Computed values

crystal, space group, case, functional, remark, calculated smallest direct gap [eV], experimental value
CuS2Sb, R3m, lattice fixed to that of CuSbSe2, AM05, -, 0.823, "unstrained CuS2Sb (orthorhombic chalcostibite, Pnma): smallest direct gap = 1.41 eV (powder, UV-VIS-NIR diffuse reflectance)"
hexagonal WSi2, P6222, -, r²SCAN, doubtful: the gap is so narrow that the bands may be crossed or inverted, 0.674, -
α-GeTe, R3m, -, HSEsol, -, 0.735, -
GeHfO8SiTi, Imm2, -, r²SCAN, -, 1.952, -
O9Pb3Ti2Zr, P4mm, -, PBE+U, -, 2.882, -
BiO4V, P4/nbm, (001) in-plane biaxial strain of +2%, LDA, -, 1.371, -
BiBr2F2Na, P4mm, (001) in-plane biaxial strain of -1%, r²SCAN, -, 1.764, -
BiNbO5, Cc, -, optB88-vdW, -, 0.684, -
Cd2SSe, P3m1, -2.4% biaxial strain in the (0001) plane, PBE0, -, 2.035, -
GeSbSe4Y, -, "2D slab, lattice fixed to that of GeBiSbSe4", HSE06@PBE, -, 1.824, -
N2OSiTi, P21, -, PBE+U, -, 2.589, -
Hf4ZrO10, C2/m, at 10 GPa, HSE06@PBE, -, 5.714, -
AlGa3Sb4, P3m1, -, r²SCAN0, -, 1.498, -
Ga3SSe2, Cm, -, PBE0@PBE, -, 2.483, -
LaSi2NbO8, I-4m2, -, HSEsol, -, 3.876, -
GaN5Sc4, R-3m, -, GGA-PBE, -, 1.358, -
LaO3Y, P3m1, +3% biaxial (0001) strain at constant perpendicular cell length, TPSS, -, 4.464, -
In3GaS4, P3m1, -, PBE+D3(BJ), -, 0.832, -
Ge3N4, P31c, -, HSE06@PBE, -, 4.030, -
Hf6S10SeTe, -, "2D slab, in-plane εxx = εyy = +3%", HSE, -, 1.777, -
GeSi2N4, P21/m, -0.8% biaxial strain in the (001) plane, GGA-PBEsol, -, 3.489, -
β-N4Si3, -, "uniaxial [1-100] strain of -3%, laterally clamped", PBE0@PBE, -, 6.634, "unstrained N4Si3 (cubic spinel, Fd-3m): band gap = 4.8 eV (powder, soft X-ray absorption and emission spectroscopy)"
AlF3, Pm-3m, +2% biaxial (001) strain at constant perpendicular cell length, GW (G₀W₀@PBE), -, 12.97, unstrained AlF3 (R-3c): band gap = 11.0 eV (approximate value)
MoSe2Te2W, P-6m2, "uniaxial [1-100] strain of +2.25%, laterally clamped", HSE06@PBE, -, 1.040, -
ZrSiC2, R3m, +3.6% biaxial strain in the (0001) plane, GW (G₀W₀@PBE), -, 1.539, -
Ge3N8Sn3, R3, -, PBEsol+D3(BJ), -, 0.460, -
MoS4W, P-3m1, (0001) in-plane biaxial strain of -3%, PBE0@PBE, -, 3.346, "unstrained Mo0.5W0.5S2 (alloy, P63/mmc): smallest direct gap = 1.86 eV (300 K, A exciton transition energy, exciton binding not added)"
BeCl2, P-3m1, -0.8% uniaxial strain along [1-100], GW (G₀W₀@PBE), -, 8.534, -
AgCu7O4, C2/m, (001) in-plane biaxial strain of +1.5%, GGA-PBE, -, 0.554, -
MgO2Zn, P3m1, -, GW (G₀W₀@LDA), -, 3.867, "MgO2Zn (alloy, P63mc): band gap = 4.5 eV (film)"
Ga2InN3, I-4m2, "uniaxial [001] strain of +2%, laterally clamped", GW (G₀W₀@PBE), -, 1.291, -
S3SeSn2, Imm2, under uniaxial strain of +1.2% in the [100] direction, r²SCAN, -, 1.144, -